Calculated properties

| compound | space group | method | remark | result | expt. |
|---|---|---|---|---|---|
| KRu$_{2}$O$_{5}$(OH) | Cc | r2SCAN | - | largest atomic moment 1.22 μB; magnetisation 0.00 T | - |
| Li$_{4}$Cr$_{2}$ReO$_{7}$ | P1 | r2SCAN+rVV10 | - | largest atomic moment 2.32 μB; magnetisation 0.29 T; lead of parallel spins over the best other order -157 meV per magnetic atom | - |
| BaMnRuSb2 | P4/nmm | r2SCAN | - | largest atomic moment 4.15 μB; magnetisation 0.00 T; size of the spin polarisation at Fermi level 0.0 %; lead of parallel spins over the best other order -260 meV per magnetic atom | - |
| Mn3N2 | R-3c | r2SCAN | - | largest atomic moment 3.35 μB; magnetisation 0.00 T; size of the spin polarisation at Fermi level 0.0 %; lead of parallel spins over the best other order -386 meV per magnetic atom | Mn3N2 (I4/mmm): ordered moment 3.4 μB (for Mn, 11 K, neutron powder diffraction) |
| Pb$_{2}$CuGe$_{2}$O$_{7}$ | C2/c | r2SCAN | the magnetic order is undecided | largest atomic moment 0.67 μB; magnetisation 0.06 T | - |
| RhRuTcO6 | P42nm | r2SCAN | - | largest atomic moment 1.10 μB; magnetisation 0.00 T; size of the spin polarisation at Fermi level 78 % | - |
| KMoO$_{3}$ | Pm-3m | HSE06 | - | largest atomic moment 0.07 μB; magnetisation 0.03 T | - |
| Ca$_{2}$Mn$_{5}$In$_{3}$ | I4/mmm | r2SCAN | the magnetic order is undecided | largest atomic moment 4.06 μB; magnetisation 0.63 T; size of the spin polarisation at Fermi level 46 %; lead of parallel spins over the best other order -116.1 meV per magnetic atom | - |
| BaEuBe$_{2}$Si$_{2}$ | P-3m1 | r2SCAN | - | largest atomic moment 6.71 μB; magnetisation 0.00 T; size of the spin polarisation at Fermi level 0.0 %; lead of parallel spins over the best other order -10 meV per magnetic atom | - |
| SrCu$_{2}$O$_{3}$ | Cmmm | r2SCAN+rVV10 | - | largest atomic moment 0.51 μB; magnetisation 0.00 T; lead of parallel spins over the best other order -105 meV per magnetic atom | - |
| V$_{2}$OF$_{5}$ | P1 | r2SCAN+rVV10 | - | largest atomic moment 1.32 μB; magnetisation 0.37 T; lead of parallel spins over the best other order 5 meV per magnetic atom | - |
| CoO$_{2}$ | Pa-3 | r2SCAN+U | - | largest atomic moment 0.44 μB; magnetisation 0.49 T; lead of parallel spins over the best other order 5 meV per magnetic atom | - |
| CeAl | Pm-3m | r2SCAN | - | largest atomic moment 0.90 μB; magnetisation 0.00 T; size of the spin polarisation at Fermi level 0.0 %; lead of parallel spins over the best other order -16 meV per magnetic atom | CeAl (Cmcm): ordered moment 1.72 μB (polycrystal, for Ce, neutron scattering), saturation moment per atom 0.8 μB (in a saturating field, 2 K, magnetisation at 140 kOe) |
| Li7Fe2O2Cl8 | R-3m | r2SCAN+U+rVV10 | - | largest atomic moment 3.69 μB; magnetisation 0.00 T; size of the spin polarisation at Fermi level 0.0 %; lead of parallel spins over the best other order -8 meV per magnetic atom | - |
| alpha-AgF2 | Pbca | r2SCAN+rVV10 | - | largest atomic moment 0.48 μB; magnetisation 0.00 T; lead of parallel spins over the best other order -46 meV per magnetic atom | ordered moment 0.7 μB (for Ag) |
| NpBi | Fm-3m | PBE | - | largest atomic moment 3.79 μB; magnetisation 0.70 T; size of the spin polarisation at Fermi level 98 %; lead of parallel spins over the best other order 23.2 meV per magnetic atom | ordered moment 2.48 μB (for Np, neutron diffraction) |
| Gd$_{3}$CHSe$_{2}$ | P6$_{3}$/mmc | PBE | - | largest atomic moment 6.89 μB; magnetisation 0.60 T; lead of parallel spins over the best other order -6 meV per magnetic atom | - |
| Sr$_{2}$ScReO$_{6}$ | I4/m | r2SCAN | - | largest atomic moment 0.91 μB; magnetisation 0.18 T; lead of parallel spins over the best other order 3 meV per magnetic atom | - |
| Cs$_{2}$AgF$_{4}$ | Cmce | PBE | - | largest atomic moment 0.52 μB; magnetisation 0.07 T; lead of parallel spins over the best other order 0.0 meV per magnetic atom | saturation moment per atom 0.1286 μB (saturation magnetization) |
| FeRuAl$_{2}$ | Fm-3m | LDA | - | largest atomic moment 0.94 μB; magnetisation 0.26 T; size of the spin polarisation at Fermi level 62 %; lead of parallel spins over the best other order 10 meV per magnetic atom | - |
| ordered GdCu$_{2}$Ge$_{0.5}$Si$_{1.5}$ | P4/mmm | r2SCAN+rVV10 | the magnetic order is undecided | largest atomic moment 7.06 μB; size of the spin polarisation at Fermi level 4 %; lead of parallel spins over the best other order 1 meV per magnetic atom | - |
| Co$_{3}$Fe$_{6}$Ge$_{3}$O$_{16}$ | Cm | r2SCAN+U | - | largest atomic moment 3.94 μB; magnetisation 0.00 T; lead of parallel spins over the best other order -30.4 meV per magnetic atom | - |
| LiMnO$_{2}$ | Pnnm | r2SCAN+U+rVV10 | - | largest atomic moment 3.30 μB; magnetisation 0.00 T; lead of parallel spins over the best other order -49.3 meV per magnetic atom | LiMnO2 (Pmmn): ordered moment 3.69 μB (for Mn, at 11 K, by neutron diffraction, on a powder) |
| Mn$_{3}$Ni$_{8}$BeAl$_{4}$ | P4/mmm | r2SCAN | - | largest atomic moment 3.69 μB; magnetisation 0.92 T; size of the spin polarisation at Fermi level 41 %; lead of parallel spins over the best other order 20 meV per magnetic atom | - |
| VCrP | P4/nmm | PBE | - | largest atomic moment 0.62 μB; magnetisation 0.00 T; size of the spin polarisation at Fermi level 0.0 %; lead of parallel spins over the best other order -17 meV per magnetic atom | - |
| ScMgFe3Co | R3m | r2SCAN | - | largest atomic moment 2.63 μB; magnetisation 1.08 T; size of the spin polarisation at Fermi level 72 %; lead of parallel spins over the best other order 85.8 meV per magnetic atom | - |
| MnFeO3(OH) | Pm | r2SCAN+U | - | largest atomic moment 3.94 μB; magnetisation 0.00 T; lead of parallel spins over the best other order -32 meV per magnetic atom | - |
| K2AgCoF6 | P-1 | r2SCAN+U | - | largest atomic moment 3.09 μB; magnetisation 0.00 T; lead of parallel spins over the best other order -13 meV per magnetic atom | - |
| Ba$_{2}$CoGe$_{2}$O$_{7}$ | P-42$_{1}$m | r2SCAN | the magnetic order is undecided | largest atomic moment 2.46 μB; magnetisation 0.00 T; lead of parallel spins over the best other order -5 meV per magnetic atom | ordered moment 2.81 μB (for Co, extrapolated to 0 K, by neutron diffraction, on a single crystal), saturation moment per atom 0.275 μB (in a saturating field, in the basal plane, 4 K, magnetization) |
| Ni$_{2}$CoGaSe$_{4}$ | Cm | r2SCAN | - | largest atomic moment 2.20 μB; magnetisation 0.00 T | - |
| CrO$_{3}$ | P-1 | r2SCAN+rVV10 | - | largest atomic moment 0.73 μB; magnetisation 0.00 T; lead of parallel spins over the best other order -20.2 meV per magnetic atom | - |
| KWF4 | Immm | r2SCAN | - | largest atomic moment 0.68 μB; magnetisation 0.00 T; lead of parallel spins over the best other order -73.3 meV per magnetic atom | - |